First-principles data

At the DFT (LDA) level, RaPdO3 (space group P63mc) (remark: doubtful: it includes the strain energy of another functional's geometry) shows a ΔE_f of -1.79 eV/atom.
According to MS-B86bl, trigonal In2Ga2NSb3 (space group P3m1, No. 156) has a density of electronic states g(E) within roughly 0.2 eV on either side of the Fermi level of 0.272 states/eV per atom.
At the DFT (LDA) level, CsNaCdS2 (space group I-4m2) shows a ΔE_f of -1.06 eV/atom.
At the DFT (r2SCAN) level, rhombohedral Ti3N (space group R-3c, No. 167) shows a ΔE_f of -1.08 eV/atom.
At the LDA (VWN) level, 1T-VS2 (+2.25% shear strain between [11-20] and [0001]) shows a total magnetic moment per atom of 0.00 μB/atom.
At the HISS level, tetragonal ZrTiGe (space group I4/mmm, No. 139) shows a density of electronic states g(E) within roughly 0.4 eV on either side of the Fermi level of 0.671 states/eV per atom.
According to DFT (r2SCAN), rhombohedral Na4AgCl5 (space group R-3m, No. 166) has an atomic volume of 21.9 A^3/atom.
According to r²SCAN+D4, trigonal InGa3P2As2 (space group P3m1, No. 156) (at 2 GPa) has an atomic volume of 22.0 A^3/atom.
At the DFT (r2SCAN) level, tetragonal In2GeTe (space group I-42d, No. 122) (+1.6% biaxial strain in the (001) plane) shows a lowest Γ-point phonon frequency excluding acoustic modes (imaginary reported as negative) of 42.40 1/cm.
According to DFT-PBEsol, Fe3Sn (space group Immm) has a density of electronic states g(E) within roughly 0.4 eV on either side of the Fermi level of 0.899 states/eV per atom, a spin polarisation of the electronic states near the Fermi level of -35.07 % and a largest local magnetic moment (spin contribution) of 2.599 μB. When Fe3Sn (P63/mmc) is measured, the ordered moment is 2.27 μB (single crystal, for Fe, 2 K, SQUID saturation magnetisation per Fe).
According to TPSS, tetragonal SrAu2Sn2 (space group I4/mmm, No. 139) has an atomic volume of 25.6 A^3/atom.
According to DFT (r2SCAN), kesterite CdAg2SnS4 has a hole effective mass m_h* harmonically averaged over directions of 0.397 m₀.
According to DFT (r2SCAN), tetragonal Mo2Ag2Cu (space group I4mm, No. 107) (+2.4% uniaxial strain along [001]) has a density of electronic states g(E) within roughly 0.2 eV on either side of the Fermi level of 0.675 states/eV per atom, a ΔE vs. the undeformed cell of 2.947 meV/atom and a uniaxial stress (+ tensile, − compressive) of 2.685 GPa.
At the MACE-MPA-0 (machine-learned potential) level, ScZn3InO6 (space group R3m) shows a lowest Γ-point phonon frequency excluding acoustic modes (imaginary reported as negative) of 53.59 1/cm.
At the DFT-PBEsol level, tetragonal TiTa2Mo3 (space group P4/mmm, No. 123) shows an atomic volume of 16.0 A^3/atom.
According to DFT-PBEsol, rhombohedral MoCu4 (space group R-3m, No. 166) (on the lattice of MoPd4) has a density of electronic states g(E) within roughly 0.2 eV on either side of the Fermi level of 0.581 states/eV per atom.
At the SevenNet-l3i5 (machine-learned potential) level, orthorhombic CsKPt3Se4 (space group Fmm2, No. 42) shows a VRH shear modulus G of 4.39 GPa, an isotropic Young's modulus in the Voigt–Reuss–Hill (VRH) scheme of 12.05 GPa, a frequency of the highest optical mode at Γ in the computed cell of 262.0 1/cm, a ΔE_mix vs. Fmmm K2Pt3Se4 and Fmmm Cs2Pt3Se4 of 0.704 meV/atom, a Poisson's ratio (Voigt–Reuss–Hill average) of 0.373 and a longitudinal wave speed c_L in a polycrystal of 1.841 km s⁻¹.
According to r²SCAN+D3(BJ), monoclinic Ga2Te2BrI (space group Cm, No. 8) has a ΔE_f of -0.66 eV/atom.
At the PET-MAD-S 1.6 (machine-learned potential) level, HfTi3CN (space group Amm2) shows an atomic volume of 13.4 A^3/atom.
According to hybrid DFT (HSE06), monoclinic W2Ta2C3 (space group C2/m, No. 12) has a bulk modulus B of 330 GPa.
According to optB86b-vdW, orthorhombic SrHfO3 (space group Cmcm, No. 63) (+1.5% biaxial strain in the (010) plane) has a calculated lowest direct band-gap energy E_dir of 3.905 eV. In experiments on SrHfO3 (Pnma), the band gap is 6.1 eV (film, spectroscopic ellipsometry).
At the optPBE-vdW level, tetragonal Zn4InHg3Al4 (space group I4mm, No. 107) shows an atomic volume of 20.2 A^3/atom.
According to r²SCAN-L, cubic Hf2CuIr (space group Fm-3m, No. 225) has a calculated E_g of 0.00 eV.
At the DFT (LDA) level, CsAg2Cl3 (space group Immm) shows a calculated E_g of 1.32 eV.